At the PBE level, Mg3GaAlO6 (R3m) (+1.5% uniaxial strain along [0001]) (remark: doubtful) shows a hole mass (harmonic mean over directions) of 2.752 m_e. At the r2SCAN level, monoclinic Rb2NaAgTi2O6 (C2) (+6.75% shear deformation between [001] and [010]) shows a mean electron mass of 1.03 m_e. At the PBE level, tetragonal WMoO6 (P4/nmm) (under biaxial strain of +1% in the (001) plane, other dimensions fixed) shows a theoretical band gap of 0.17 eV. According to PBE, ZnCr2S4 (Fd-3m) (on the lattice of CdCr2S4) has a net moment of 0.86 μB/atom. Measurements on unstrained ZnCr2S4 (Fd-3m) find a saturation moment per atom of 0.8571 μB (single crystal, in a saturating field, 1.5 K, pulsed-field magnetisation). According to PBEsol, monoclinic Cu2In2S3Se (C2) ((001) in-plane biaxial strain of -1.5%) (remark: doubtful: the gap is so narrow that the bands may be crossed or inverted) has a theoretical band gap of 0.03 eV. In experiments on CuInSe0.5S1.5 (alloy, I-42d), the band gap is 1.33 eV (film, 295 K, optical transmission). According to PBE, tetragonal ZnHgS2 (P-4m2) (remark: doubtful: it includes the strain energy of another functional's geometry) has an energy of formation of -0.45 eV/atom. According to PBEsol, Ag3Cu4Al3 (P3m1) has a volume of 14.2 Å³/atom. According to PBEsol, tetragonal ReMoO6 (P4/nmm) has a density of 5.814 g/cm³, a mean distance to the nearest neighbour of 1.844 Å, a lattice constant a of 5.328 Å and a lattice constant c of 7.609 Å.